Simulation summary

- BAs (space group P63/mmc): rev-vdW-DF2 mean atomic volume 18 Å³/atom [expt.: BAs (F-43m): volume 13.63 Å³/atom (diffraction)]